First-principles data

compound, symmetry, theory, energy of formation [eV per atom], lab value
SrTa2O6, Pbam, r2SCAN, -3.3, -
ZrGeSb, P4/nmm, PBEsol, -0.7, -
calcite-type AlBO3, -, r2SCAN+rVV10, -3.0, -
Ag2CdSnSeS3, Pc, HSE06, -0.5, -
Ca2GaReO6, P2_1/c, r2SCAN, -2.5, -
NaBe7Sn8As16, I-4, r2SCAN, -0.2, -
GdBN2, R-3c, r2SCAN+rVV10, -1.7, -
AgCrF4, P21/c, HSE06, -2.4, -
YCu2Ge2, I4/mmm, r2SCAN, -0.6, -
GaSn2Bi, I-42d, r2SCAN+rVV10, 0.1, -
CdClF, R-3m, r2SCAN+rVV10, -2.0, -
Sc5Zr4N10, C2/m, r2SCAN, -2.0, -
HfNi3, Pmmn, r2SCAN+rVV10, -0.4, HfNi3 (P63/mmc): formation enthalpy -200 kJ/mol
La2Zn5Al, Amm2, PBEsol, -0.4, -
Ba2Cu2ZrS5, C2/m, HSE06+D3, -1.7, -
Ag3SiTe4, I-42m, r2SCAN+rVV10, 0.0, -
NbBO4, I4_1/amd, r2SCAN+rVV10, -2.9, -
PtCu3, C2/m, r2SCAN, -0.1, PtCu3 (Pm-3m): formation enthalpy -43.2 kJ/mol
SrLaPt, Pnma, r2SCAN+rVV10, -0.8, -
Pt2NiSn, I4/mmm, r2SCAN, -0.3, -
Ti3P-type Nb3Si, -, revTPSS, -0.5, -
Cs2TlInI6, Fm-3m, r2SCAN+rVV10, -1.1, -
Sr12ZnCo5Si12O42, P1, r2SCAN+U, -3.0, -
Dy2MgTiO6, P2_1/c, r2SCAN, -3.6, -